Simulation summary

Formula	Symmetry	System	Functional	Cell volume per atom [Å^3/atom]	measured
spinel MgIn2O4	Fd-3m	at 5 GPa	MACE-MPA-0 (machine-learned potential)	12.7	-
KLaSn2O6	P4/mmm	at 2.5 GPa	CHGNet 0.3.0 (machine-learned potential)	13.7	-
ordered In0.5Ga0.5N	#156	-	r2SCAN meta-GGA	13.5	-
SnGe4Te5	Cm	-	DFT (PBEsol)	27.1	-
In7GaP4As4	Pmm2	+0.8% biaxial strain in the (001) plane	DFT (PBE)	27.4	-
NiFe	#129	biaxial ε_∥ = +1%, (110) plane	PET-OMat-S (machine-learned potential)	11.2	unstrained NiFe (P4/mmm): volume 11.49 Å³/atom (diffraction)
SrAg2Ge2	#139	-	optB88-vdW	22.6	volume 21.49 Å³/atom (diffraction)
MgHF	#216	-	PET-MAD-S 1.6 (machine-learned potential)	9.6	-
Sr2TiMnTe6	#164	-	DFT (PBE)	31.1	-
diamond cubic Si	Fd-3m	-	PW91	20.4	volume 20.02 Å³/atom (298 K, diffraction)
NaLiFe2P2	#99	-	MACE-MPA-0 (machine-learned potential)	15.1	-
Sr3ZrTi2O9	#123	biaxial ε_∥ = -1%, (110) plane	rigid-ion Morse (force field)	12.8	-